First-principles data

[HISS] alpha-SnS, -3% isotropic strain within the (001) plane: volume = 25 Å3/atom; vs experiment: unstrained SnS (Pnma): volume 24.54 Å³/atom (diffraction)
[PBEsol] orthorhombic ordered W0.5Mo1.5Nb in Cmmm, orthorhombic: volume = 16 Å3/atom
[PBEsol] InGaP2 in C2/m: volume = 18 Å3/atom
[rVV10] CsPN2 in Fd-3m: volume = 14 Å3/atom
[LAK] MoWGe2Si2 in Cmmm: volume = 14 Å3/atom
[r2SCAN] cubic CaZn2 in Fd-3m, cubic: volume = 20 Å3/atom
[SevenNet-l3i5 (machine-learned potential)] rhombohedral K4AgCl5 in R-3m, rhombohedral: volume = 30 Å3/atom
[PBEsol] hexagonal Ta4AuC2S in P-6m2, hexagonal: volume = 14 Å3/atom
[r2SCAN] tetragonal BaY2O2 in I4/mmm, tetragonal: volume = 29 Å3/atom
[PBEsol] trigonal Ta2C in P-31m, trigonal: volume = 14 Å3/atom; vs experiment: Ta2C (P-3m1): volume 13.77 Å³/atom (293 K, diffraction)
[B3LYP+SOC] Mg4N2BrI in R-3m: volume = 17 Å3/atom
[PET-MAD-S 1.6+D3(BJ) (machine-learned potential)] rhombohedral Mg2CdHg4S7 in R3m, rhombohedral, +1.5% isotropic strain within the (0001) plane: volume = 25 Å3/atom
[PET-OMat-S (machine-learned potential)] orthorhombic Sc4AsSe3 in Cmmm, orthorhombic, +1% isotropic strain within the (001) plane: volume = 21 Å3/atom
[PBEsol] orthorhombic Pt3Ge2 in Cmcm, orthorhombic: volume = 16 Å3/atom; vs experiment: Pt3Ge2 (Pnma): volume 15.83 Å³/atom (diffraction)
[r2SCAN] hexagonal TaNb2N3 in P63/mmc, hexagonal: volume = 11 Å3/atom
[r2SCAN] monoclinic Rb4H2ClBr in P2/m, monoclinic, P = 6 GPa: volume = 25 Å3/atom